Benchmark for ottemannite (Sn2S3) (Pnma)

Formation energy
- calculated, DFT-r2SCAN: -0.491 eV/atom
- calculated, DFT-PBE: -0.41 eV/atom
- measured: -254 kJ/mol, or -0.527 eV per atom (formation enthalpy, at 298 K, by Knudsen effusion)
- measured: -263.59 kJ/mol, or -0.54639 eV/atom (formation enthalpy, 298 K)